DFT results

half-Heusler ErPdSb was studied in r²SCAN0, where its elastic stiffness constant C33 equals 168 GPa, its elastic stiffness constant C44 equals 59.9 GPa and its elastic stiffness constant C66 equals 59.9 GPa.
In experiments on WSi2 (I4/mmm), the C33 is 552.3 GPa, the C44 is 211.6 GPa and the C66 is 217.5 GPa. Within PBE+D3, tetragonal tungsten silicide (I4/mmm) is found to have an elastic stiffness constant C33 of 578 GPa, an elastic stiffness constant C44 of 217 GPa and an elastic stiffness constant C66 of 222 GPa.
GaNb4S8 (F-43m) was studied in vdW-DF2, where its formation energy per atom equals -1.10 eV per atom.
Within BLYP, chalcopyrite copper thiogallate (I-42d) is found to have a G_iso of 34.7 GPa, an effective isotropic Young modulus Y of 87.8 GPa, an effective isotropic Poisson ratio of 0.265, an elastic stiffness constant C11 of 91.2 GPa, an elastic stiffness constant C12 of 46.9 GPa and an elastic stiffness constant C13 of 47.7 GPa.
When Zr5Sn3 (P63/mcm) is measured, the formation enthalpy is -0.7379 eV/atom (direct synthesis calorimetry). Within revPBE, Zr5Sn3 (P63/mcm) is found to have a formation energy per atom of -0.54 eV per atom.
Measurements on Na2Se (Fm-3m) find a = 6.823 Å (antifluorite). antifluorite disodium selenide (Fm-3m) was studied in BLYP, where its unit cell dimension a equals 6.914 Å.
Experimentally, CdCr2S4 (Fd-3m) has a volume of 19.05 Å³/atom (diffraction). spinel cadmium thiochromite was studied in PBE, where its average volume per atom equals 19.6 Å³/atom.
Experiment gives RuO2 (Pa-3) a = 4.859 Å (time-of-flight neutron powder diffraction). pyrite-type ruthenia was studied in r²SCAN+rVV10, where its unit cell dimension a equals 4.834 Å.